{"compound": "TiNbCu2Si4", "space_group": "P4mm", "method": "r2SCAN+SOC", "density of states N(E) averaged over approximately E_F ± 0.2 eV [states/eV per atom]": 0.208}
{"compound": "Hf4ZnSnN2", "space_group": "P-6m2, hexagonal", "method": "WC", "density of states N(E) averaged over approximately E_F ± 0.2 eV [states/eV per atom]": 0.338}
{"compound": "BaIn2", "space_group": "Imma, orthorhombic", "system": "+1.5% biaxial strain in the (001) plane", "method": "mBEEF", "density of states N(E) averaged over approximately E_F ± 0.2 eV [states/eV per atom]": 0.201, "elastic strain energy [meV per atom]": 2.277, "avg. in-plane stress (+ = tension) [GPa]": 0.826}
{"compound": "Lu4Au3Li", "space_group": "P4/mmm, tetragonal", "method": "LDA+SOC", "density of states N(E) averaged over approximately E_F ± 0.2 eV [states/eV per atom]": 0.522}
{"compound": "CaMn2P2", "space_group": "P-3m1, trigonal", "system": "+0.75% uniaxial strain along [0001]", "method": "r2SCAN+SOC", "density of states N(E) averaged over approximately E_F ± 0.2 eV [states/eV per atom]": 0.679, "highest spin moment of any atom [μB]": 3.037, "maximum absolute m_orb over all atomic sites [μB]": 0.005, "measured": "CaMn2P2 (P-3m1): ordered moment = 4.2 μB (for Mn, give or take 0.5, at a low temperature, by neutron diffraction, on a single crystal)"}
{"compound": "ScAu4", "space_group": "I4/m", "system": "+2.4% uniaxial strain along [110], other dimensions held", "method": "DFT (PBEsol)", "density of states N(E) averaged over approximately E_F ± 0.2 eV [states/eV per atom]": 0.281, "elastic strain energy [meV per atom]": 6.250, "stress along the uniaxial loading direction (positive for tension) [GPa]": 4.675}
{"compound": "In3GaPSb3", "space_group": "R3m, rhombohedral", "method": "r2SCAN+D4", "density of states N(E) averaged over approximately E_F ± 0.2 eV [states/eV per atom]": 0.029}
{"compound": "copper germanium sulfide", "space_group": "Imm2, orthorhombic", "system": "-1.5% uniaxial strain along [010]", "method": "r2SCAN+SOC", "density of states N(E) averaged over approximately E_F ± 0.2 eV [states/eV per atom]": 0.068, "elastic strain energy [meV per atom]": 1.456, "stress along the uniaxial loading direction (positive for tension) [GPa]": -1.688}
{"compound": "CoAlGe", "space_group": "P4/nmm, tetragonal", "method": "OFR2", "density of states N(E) averaged over approximately E_F ± 0.2 eV [states/eV per atom]": 0.363, "electron spin polarization in an energy window around E_F [%]": 36.21, "highest spin moment of any atom [μB]": 0.528}
{"compound": "W2NiAl3", "space_group": "R-3m, rhombohedral", "system": "-4.5% uniaxial strain along [0001]", "method": "OFR2", "density of states N(E) averaged over approximately E_F ± 0.2 eV [states/eV per atom]": 0.382, "elastic strain energy [meV per atom]": 40.37, "stress along the uniaxial loading direction (positive for tension) [GPa]": -21.42}
{"compound": "W3B2", "space_group": "P4/mbm", "method": "HISS", "density of states N(E) averaged over approximately E_F ± 0.2 eV [states/eV per atom]": 0.321, "G_VRH [GPa]": 222.4, "isotropic Young's modulus in the Voigt–Reuss–Hill (VRH) scheme [GPa]": 558.0, "elastic stiffness c11 [GPa]": 684.5, "elastic stiffness c12 [GPa]": 206.4, "elastic stiffness c13 [GPa]": 251.5}
{"compound": "PbCd4SeTe4", "space_group": "I4/mmm, tetragonal", "method": "LDA (VWN)", "density of states N(E) averaged over approximately E_F ± 0.2 eV [states/eV per atom]": 0.378}
{"compound": "ScPtPd2", "space_group": "P4/mmm, tetragonal", "system": "at 15 GPa", "method": "r2SCAN+SOC", "density of states N(E) averaged over approximately E_F ± 0.2 eV [states/eV per atom]": 0.639, "mean carrier speed at the Fermi energy [10⁵ m/s]": 3.958}
{"compound": "Y2AuPd", "space_group": "Fm-3m, cubic", "system": "on the lattice of Y2RhPd", "method": "DFT (PBEsol)", "density of states N(E) averaged over approximately E_F ± 0.2 eV [states/eV per atom]": 0.714, "mean carrier speed at the Fermi energy [10⁵ m/s]": 5.154, "directionally averaged bare plasma frequency [eV]": 6.249, "bulk resistivity × MFP, directional mean [10⁻¹⁶ Ω m²]": 8.370}
{"compound": "InAu2Sb", "space_group": "Pmmm, orthorhombic", "method": "DFT (PBEsol)", "remark": "doubtful", "density of states N(E) averaged over approximately E_F ± 0.2 eV [states/eV per atom]": 0.386}
{"compound": "Co2RhAl3", "space_group": "P4/mmm, tetragonal", "method": "DFT-LDA", "density of states N(E) averaged over approximately E_F ± 0.2 eV [states/eV per atom]": 0.459, "highest spin moment of any atom [μB]": 0.000}
{"compound": "Z-phase TaCrN", "method": "DFT-LDA", "density of states N(E) averaged over approximately E_F ± 0.2 eV [states/eV per atom]": 0.360, "G_VRH [GPa]": 189.8, "isotropic Young's modulus in the Voigt–Reuss–Hill (VRH) scheme [GPa]": 481.1, "elastic stiffness c11 [GPa]": 643.4, "elastic stiffness c12 [GPa]": 291.2, "elastic stiffness c13 [GPa]": 162.0}
{"compound": "SrPd2Sn2", "space_group": "I4/mmm, tetragonal", "method": "DFT (PBEsol)", "density of states N(E) averaged over approximately E_F ± 0.2 eV [states/eV per atom]": 0.542, "directionally averaged bare plasma frequency [eV]": 5.407, "Drude plasma frequency for light polarized in the basal plane [eV]": 5.308, "intraband plasma energy for polarisation parallel to the c axis [eV]": 5.600, "bulk resistivity × MFP, directional mean [10⁻¹⁶ Ω m²]": 12.19, "ρλ figure of merit for basal-plane transport [10⁻¹⁶ Ω m²]": 11.93}
{"compound": "CuSc2O", "space_group": "R3m, rhombohedral", "system": "+3% biaxial strain in the (0001) plane", "method": "WC", "density of states N(E) averaged over approximately E_F ± 0.2 eV [states/eV per atom]": 0.720, "mean carrier speed at the Fermi energy [10⁵ m/s]": 2.361}
{"compound": "Ni2CuAl3", "space_group": "Cmmm, orthorhombic", "method": "MS1", "density of states N(E) averaged over approximately E_F ± 0.2 eV [states/eV per atom]": 0.263}
{"compound": "TaWGeSi3", "space_group": "P4mm", "system": "-0.8% biaxial strain in the (100) plane", "method": "r2SCAN-L", "density of states N(E) averaged over approximately E_F ± 0.2 eV [states/eV per atom]": 0.223}
{"compound": "Ti6InGa", "space_group": "P-6m2, hexagonal", "method": "HISS", "density of states N(E) averaged over approximately E_F ± 0.2 eV [states/eV per atom]": 0.317}
{"compound": "TaTiN2", "space_group": "Pmn21", "system": "on the lattice of TaWN2", "method": "DFT (PBEsol)", "density of states N(E) averaged over approximately E_F ± 0.2 eV [states/eV per atom]": 0.636}
{"compound": "dizirconium silicide", "space_group": "I4/mcm, tetragonal", "system": "on the lattice of Zr2Ge", "method": "r2SCAN+SOC", "density of states N(E) averaged over approximately E_F ± 0.2 eV [states/eV per atom]": 0.477}
{"compound": "LaPd2Sn2", "space_group": "C2/m, monoclinic", "method": "DFT (PBEsol)", "density of states N(E) averaged over approximately E_F ± 0.2 eV [states/eV per atom]": 0.541, "directionally averaged bare plasma frequency [eV]": 5.067, "bulk resistivity × MFP, directional mean [10⁻¹⁶ Ω m²]": 12.71}
{"compound": "V2TaSn", "space_group": "Cmcm, orthorhombic", "method": "AM05", "density of states N(E) averaged over approximately E_F ± 0.2 eV [states/eV per atom]": 0.866}
{"compound": "Sn5C4Ge", "space_group": "Cm, monoclinic", "method": "HSE06 hybrid DFT", "density of states N(E) averaged over approximately E_F ± 0.2 eV [states/eV per atom]": 0.022}
{"compound": "δ′-dititanium nitride", "system": "-1% biaxial strain in the (001) plane", "method": "HSE06 hybrid DFT", "density of states N(E) averaged over approximately E_F ± 0.2 eV [states/eV per atom]": 0.266, "elastic strain energy [meV per atom]": 4.144, "avg. in-plane stress (+ = tension) [GPa]": -5.455}
{"compound": "MgTi2Au3", "space_group": "P4/mmm, tetragonal", "method": "r2SCAN meta-GGA", "density of states N(E) averaged over approximately E_F ± 0.2 eV [states/eV per atom]": 0.652, "electron spin polarization in an energy window around E_F [%]": 21.26, "highest spin moment of any atom [μB]": 0.904}
{"compound": "WAgNi4", "space_group": "F-43m, cubic", "method": "r2SCAN+rVV10", "density of states N(E) averaged over approximately E_F ± 0.2 eV [states/eV per atom]": 0.965}
{"compound": "GaAlAsN", "space_group": "P3m1, trigonal", "method": "DFT-LDA", "density of states N(E) averaged over approximately E_F ± 0.2 eV [states/eV per atom]": 0.077}
{"compound": "Ti3Cd", "space_group": "P6_3/mmc, hexagonal", "method": "DFT-LDA", "density of states N(E) averaged over approximately E_F ± 0.2 eV [states/eV per atom]": 1.548}